First-principles data

Hg5S2Se2Te (I-4m2), (100) face, 4.3 Å thick film by r²SCAN -> surface energy 0.15 J/m²
HfNi2Si2 (I4/mmm), Ru substituting for Hf, 1 in 5 by optPBE-vdW -> density of states within about 0.4 eV of the Fermi level 0.545 states/eV per atom
zinc-blende ZnS by PBEsol -> volume 19.3 Å³ per atom [measured: volume = 19.84 Å³/atom (diffraction)]
CdZn4Se2Te3 (Cm) by rVV10 -> calculated widest gap near the Fermi level 0.597 eV, calculated gap between filled and empty levels 0.597 eV
Rh3CuZn2, film, in (010) orientation,, ~13 Å thick ({110} of the parent cubic lattice) by r²SCAN -> density of states within about 0.2 eV of the Fermi level 1.139 states/eV per atom
BaIrGa2 (R-3m), (11-20) face, 4.3 Å thick film by vdW-DF3-opt1 -> work function 2.82 eV
MgNi2In4 (R-3m), (10-11) face, 3.7 Å thick film by LDA -> work function 4.25 eV
antifluorite dimagnesium silicide by r²SCAN -> lattice constant a 6.328 Å, density 2.010 g/cm³, mean distance to the nearest neighbour 2.740 Å, mean distance from Mg to its 4 nearest neighbours 2.740 Å [measured: a = 6.338 Å (cubic), density = 1.98 g/cm³ (300 K)]
Sn5Ge7Si4 (P3m1) by HISS -> calculated gap between filled and empty levels 0.000 eV
V8Au (I4/mmm), (110) face, 18.8 Å thick film by rev-vdW-DF2 -> density of states within about 0.2 eV of the Fermi level 1.233 states/eV per atom
Hf2Ta2C3N (Pmmm), neutral point defect N_C (next to 2 Hf and 4 Ta), 32-atom supercell by MS1 -> density of states within about 0.4 eV of the Fermi level 0.244 states/eV per atom
Cu3AsSe4 (P-43m), point defect Sb_As, 1/8 substitution by PBEsol -> density of states within about 0.4 eV of the Fermi level 0.441 states/eV per atom
CoAg (P-3m1) by r²SCAN -> density of states within about 0.4 eV of the Fermi level 0.611 states/eV per atom, spin polarisation near the Fermi level -58.01 %, largest spin moment on one atom 2.019 μB
SrYO (P-1), neutral point defect V_O (site 1 of 2), 36-atom supercell by PBEsol -> density of states within about 0.4 eV of the Fermi level 0.831 states/eV per atom
La4SnSe3 (I4/mmm) by HSE06 -> calculated band gap 0.00 eV
Cd5Hg3Se4Te4 (Pm), point defect Zn_Hg (site 1 of 3), 1/6 substitution by MACE-MPA-0 (machine-learned potential) -> substitution energy -0.69 eV
Ti4Ni2O (Fd-3m), Sn substituting for Ti (16-fold site), 1 in 16 by r²SCAN -> density of states within about 0.4 eV of the Fermi level 0.745 states/eV per atom, spin polarisation near the Fermi level 11.29 %, net spin moment of the cell 9.143 μB, largest spin moment on one atom 0.430 μB
BaTiNiAs2 (I-4m2), (100) surface, 8.0 Å film by PBEsol -> largest spin moment on one atom 0.412 μB
HfFe6Ga6 (Immm), neutral point defect V_Ga (site 1 of 3), 26-atom supercell by PBEsol+DMFT -> largest lasting moment of a d shell in the paramagnet 1.568 μB, largest instantaneous moment of a d shell 2.224 μB
Ga3AlPSb3 (Pmm2), neutral point defect V_P, vs. pure elements, 32 atoms/cell by HSE06 (remark: doubtful: it includes the strain energy of another functional's geometry) -> formation energy 3.60 eV
PdCuIn4 (I422), neutral point defect V_Cu, vs. pure elements, 24 atoms/cell by PBEsol -> formation energy 0.51 eV
zinc-blende beryllia, (110) face, 10.8 Å thick film by r²SCAN -> surface energy 1.66 J/m²
Cu3P2O8 (R3) by PBEsol+U (remark: not the ground state) -> largest spin moment on one atom 0.758 μB [measured: Cu3P2O8 (P-1): ordered moment = 0.68 μB (for Cu)]
KZn2BO3Br2 (R32), neutral point defect V_B, 36-atom supercell by DD-r2SCANH -> calculated gap between filled and empty levels 2.697 eV, net spin moment of the cell 3 μB, largest spin moment on one atom 0.923 μB
La4InCl5 (P-1), point defect Se_Cl (site 2 of 3), 1/20 substitution by r²SCAN -> lattice constant a 4.162 Å, lattice constant b 8.942 Å, lattice constant c 9.497 Å, mean distance from the doped site to its 4 nearest neighbours 3.005 Å, change in volume per atom 1.755 %
Nb2Fe (I4/mmm), (100) face, 7.8 Å thick film by r2SCAN+rVV10 -> net magnetic moment 0.62 μB per atom
LiInI4O12, point defect Ge_I (site 2 of 2) in a sheet, 1/8 substitution by PBEsol+U (remark: doubtful) -> electron affinity 6.29 eV
W2GeSi3 (P21/m), (010) surface, 9.1 Å film by HSE06 (remark: doubtful) -> density of states within about 0.2 eV of the Fermi level 0.364 states/eV per atom
Ti2TaMo3 (P3m1) by PBEsol -> elastic constant C33 314.7 GPa, elastic constant C44 73.71 GPa, Poisson's ratio (Hill average) 0.355, longitudinal speed of sound in a polycrystal 5.476 km/s, transverse speed of sound in a polycrystal 2.599 km/s, elastic Debye temperature 347.2 K
CaMnSb2 (P4/nmm), (101) face, 4.0 Å thick film by TM (remark: not the ground state; doubtful) -> spin polarisation near the Fermi level -3.53 %
Sc2CuS, film, in (110) orientation,, thickness: approx. 10 Å, indexing: ordered cell by HSE06 -> calculated band gap 0.00 eV
ScZnGaAl (Pmmm), neutral C interstitial, 32-atom cell, from the pure elements by PET-OMat-S (machine-learned potential) -> formation energy 0.83 eV